Computed values

crystal & symmetry & system & method & remark & result & measured \\
\hline
chalcostibite CuSbS$_2$ & Pnma & uniaxial strain ε = +1.2% along [100] & HSE06 & without LO-TO splitting & top zone-centre optical mode 347 1/cm & CuSbS2 (orthorhombic chalcostibite, Pnma): highest zone-centre phonon = 332 cm⁻¹ (film, Raman spectroscopy) \\
ordered Sn$_{0.5}$Ge$_{0.5}$Te$_{0.75}$Se$_{1.25}$ & P1 & - & PET-MAD-S 1.6 (machine-learned potential) & - & v$_t$ (polycrystal) 1.468 km/s; Debye characteristic temperature from elastic data 153.4 K & - \\